According to DFT (PBEsol), rhombohedral Zr<sub>4</sub>P<sub>3</sub>Te<sub>2</sub> in R-3m, #166 has a formation energy from the elements of -1.29 eV per atom. At the r2SCAN meta-GGA level, cubic BaSbO<sub>3</sub> in Pm-3m, #221 shows a lowest of the three principal plasma energies of 4.19 eV, a flat-surface solar absorptance of 46 % and a VLT of a 20 nm film of 96 %. At the r²SCAN+rVV10 level, monoclinic CaSrIBr<sub>3</sub> in P2<sub>1</sub>, #4 (remark: without LO-TO splitting) shows a maximum zone-center phonon frequency (no LO-TO splitting) of 193 cm⁻¹. According to r²SCAN+rVV10, rhombohedral Bi<sub>3</sub>PbAc<sub>4</sub> in R-3m, #166 has a ρ of 8.95 g/cc, an atomization energy per atom of 4.37 eV per atom and a density of states at the Fermi level of 0.351 per eV per atom. According to r2SCAN meta-GGA, rhombohedral Zn<sub>4</sub>LiP<sub>3</sub> in R-3m, #166 (remark: without LO-TO splitting) has a maximum zone-center phonon frequency (no LO-TO splitting) of 345 cm⁻¹. According to r2SCAN meta-GGA, hexagonal KBC<sub>7</sub> in P-6m2, #187 has a slope of wavenumber versus pressure for the highest mode at the Brillouin zone centre of 7.89 cm⁻¹ per GPa, a Grüneisen parameter γ of the highest Γ-point mode of 0.27, a pressure coefficient of the highest-frequency Raman mode of 7.89 cm⁻¹ per GPa, a minimum Grüneisen parameter of zone-center modes above 50 cm⁻¹ of -0.06, a B (hydrostatic compression) of 52 GPa and an ω<sub>max</sub>(Γ) without LO-TO splitting of 1516 cm⁻¹. According to r2SCAN meta-GGA, trigonal InTiZrN in P-3m1, #164 has a root mean square Fermi velocity of 3.36 10⁵ m/s and an intermediate plasma frequency ω<sub>p</sub> normalized to the smallest ω<sub>p</sub> of 1.4. According to r2SCAN meta-GGA, Zn2(NO3)Cl3 in C2 has a high-frequency dielectric constant ε<sub>∞</sub> of 2.69. According to HSE06 hybrid DFT, monoclinic CsCl<sub>2</sub>F<sub>7</sub> in C2/m, #12 has a formation energy from the elements of -1.05 eV per atom. At the phonons at Γ and the response to a field (r²SCAN+rVV10) level, tetragonal ZnCd<sub>3</sub>Te<sub>4</sub> in I-42m, #121 (temperature: 300, bands: hse06, carriers: electrons, doping: 19) shows an ε<sub>static</sub> as supplied to AMSET of 10.5 and an effective energy of the polar optical phonons of 21 meV. According to r2SCAN meta-GGA, α-PtTi has a V/N of 15.5 Å3/atom. In experiments on PtTi (Pm-3m), the volume is 16.26 Å³/atom (diffraction). At the DFT (PBEsol) level, tetragonal ReNb<sub>3</sub> in P4/mmm, #123 shows a total magnetic moment per atom of 0.00 μB/atom. According to r2SCAN meta-GGA, TiO<sub>2</sub>(B) has a ρ of 3.72 g/cc and an atomization energy per atom of 6.78 eV per atom. In experiments on it, the density is 3.73 g/cm³ (TiO2(B), monoclinic). In experiments on TiO2 (rutile, P42/mnm), the cohesive energy is 6.63 eV per atom. According to r2SCAN meta-GGA, InVO4 in Cmcm has a total magnetic moment per atom of 0.00 μB/atom. According to r2SCAN meta-GGA, NaBO2 in P21/c has an ε(0) of 4.0. According to DD-r²SCANH, monoclinic K<sub>3</sub>BP<sub>2</sub> in C2/c, #15 has a DD-r²SCANH direct–fundamental gap difference E<sub>g</sub>,dir − E<sub>g</sub> of 0.19 eV. According to r2SCAN meta-GGA, Zr6RuBi2 in P-62m has a total magnetic moment per atom of 0.00 μB/atom. At the DFT-LDA level, hexagonal Ni<sub>3</sub>SrGe<sub>2</sub> in P6<sub>3</sub>/mmc, #194 shows a total magnetic moment per atom of 0.00 μB/atom. According to r2SCAN meta-GGA, wolframite InTaO4 in P2/c has a formation energy from the elements of -2.63 eV per atom. According to r2SCAN meta-GGA, orthorhombic Tl<sub>2</sub>Na<sub>5</sub>K<sub>5</sub>O<sub>8</sub> in Pmc2<sub>1</sub>, #26 has a ρ of 4.06 g/cc, an energy above the convex hull of competing phases of 15 meV atom⁻¹ and an atomization energy per atom of 3.12 eV per atom. At the r2SCAN meta-GGA level, SrGaSbO in P63mc shows a calculated Kane energy E<sub>P</sub> of the lowest direct interband transition of 6.17 eV and a calculated absorption onset offset E<sub>onset</sub> − E<sub>g</sub> of 0.34 eV. At the r2SCAN meta-GGA level, monoclinic Ti<sub>2</sub>DyNaO<sub>6</sub> in P2<sub>1</sub>/m, #11 (remark: without LO-TO splitting) shows a maximum zone-center phonon frequency (no LO-TO splitting) of 820 cm⁻¹. According to r2SCAN meta-GGA, orthorhombic PdCaGe in Pnma, #62 has a ρ of 6.12 g/cc, an energy above the convex hull of competing phases of 24 meV atom⁻¹, an atomization energy per atom of 4.16 eV per atom and a density of states at the Fermi level of 0.48 per eV per atom. At the r2SCAN meta-GGA level, B<sub>2</sub>O<sub>3</sub>-I shows a high-frequency dielectric constant ε<sub>∞</sub> of 2.74. According to r2SCAN meta-GGA, L12 Zn<sub>3</sub>Ti in Pm-3m, #221 has a V/N of 14.6 Å3/atom. Experimentally, it has a volume of 15.20 Å³/atom (diffraction). At the r²SCAN, harmonic level, tetragonal Al<sub>2</sub>LaBaO<sub>6</sub> in P4/mmm, #123 shows a frequency of the lowest-lying optic mode at the Brillouin-zone centre (r²SCAN, imaginary taken as negative) of 105 cm⁻¹, a highest zone-centre mode frequency from r²SCAN, neglecting LO–TO splitting of 624 cm⁻¹, a minimum r2SCAN phonon frequency at cell-doubling zone-boundary points (negative if imaginary) of 77 cm⁻¹, a frequency of the leading phonon instability in r²SCAN (negative, 0 if no mode is unstable) of 0 cm⁻¹, a r²SCAN maximum phonon frequency ω<sub>max</sub> of 718 cm⁻¹ and a centre of gravity of the r²SCAN vibrational density of states of 334 cm⁻¹. According to r²SCAN+rVV10, tetragonal Ag<sub>6</sub>NaTe<sub>4</sub> in I4/mmm, #139 has a mean absorption cross section per unit volume of a small sphere in water at wavelengths from 700 to 1350 nm of 7.1 μm² per μm³ and a mean absorption cross section per unit volume of a small sphere in water at wavelengths from 400 to 700 nm of 9.0 μm² per μm³. According to r2SCAN meta-GGA, Ta2Ni2H3 in P-4m2 has a formation energy from the elements of -0.13 eV per atom. According to DFT (PBEsol), orthorhombic CuPtBa<sub>2</sub>P<sub>2</sub> in Pmm2, #25 (wavelength: 633, thickness: 10) has a lowest of the three principal plasma energies of 0.66 eV, a R at 633 nm of 53 %, a LSPR quality factor −ε′/ε″ (λ = 633 nm) of 0.19, a CIE L* of 73, a CIELAB a* of -1 and a CIELAB b* of 27. At the r²SCAN with independent particles and HSE06's gap level, cubic Ti<sub>2</sub>SrBaO<sub>6</sub> in Fm-3m, #225 shows an IPA optical dielectric constant of 5.14, an Abbe number (ν<sub>d</sub>) of 17.0, a polarization-dependent absorption edge shift of 0.00 eV and an absorption coefficient at 589 nm of 0.00 per μm. In the lab, Ba0.5Sr0.5TiO3 (alloy, Pm-3m) shows an electronic permittivity of 5.43 (298 K, square of refractive index, film deposited at 25% OMR, refractive index squared). According to r²SCAN, of the electrons alone, at long wavelengths, tetragonal NbBaO<sub>2</sub>N in P4mm, #99 has an index of refraction (n) of 2.315 and a linear birefringence of 0.038. At the DD-r²SCANH with spin-orbit coupling level, tetragonal BiLaO<sub>2</sub>Cl<sub>2</sub> in P4mm, #99 shows a DD-r²SCANH direct–fundamental gap difference E<sub>g</sub>,dir − E<sub>g</sub> of 0.33 eV.